Computed values

Experimentally, AlTi3 (P63/mmc) has a formation enthalpy of -101.2 kJ/mol (from fcc Al and alpha-Ti). α2-AlTi3 was studied in RPBE//rev-vdW-DF2, where its ΔE_f equals -0.28 eV/atom.
Nb2P5 (Pnma, orthorhombic) was studied in r²SCAN+rVV10//rev-vdW-DF2 (remark: not checked against measurements), where its ΔE_f (from solid Nb and black phosphorus) equals -0.67 eV/atom.
When ZrSi2 (Cmcm) is measured, the formation enthalpy is -151 kJ/mol (C49, 298 K). Within r²SCAN+rVV10//rev-vdW-DF2, ZrSi2 (Cmcm) is found to have a ΔE_f of -0.69 eV/atom.
Co3Si (P63/mmc, hexagonal) was studied in r²SCAN+rVV10//rev-vdW-DF2, where its ΔE_f equals -0.17 eV/atom.
cementite-type Pd3P was studied in rev-vdW-DF2 (remark: not checked against measurements; counts from a falsely ferromagnetic state of an element), where its ΔE_f (from solid Pd and black phosphorus) equals -0.47 eV/atom.
Within RPBE//rev-vdW-DF2, Ru5Si3 (Pbam, orthorhombic) is found to have a ΔE_f of -0.42 eV/atom.
When TiB2 (P6/mmm) is measured, the formation enthalpy is -328.5 kJ/mol (298 K, solute-solvent drop calorimetry). Within optB86b-vdW on r²SCAN geometries, TiB2 (P6/mmm) is found to have a ΔE_f of -1.10 eV/atom.
Experimentally, B4C (R-3m) has a formation enthalpy of -71 kJ/mol (298 K). rhombohedral B4C (R-3m, rhombohedral) was studied in optB88-vdW//rev-vdW-DF2 (remark: not checked against measurements), where its ΔE_f equals -0.05 eV/atom.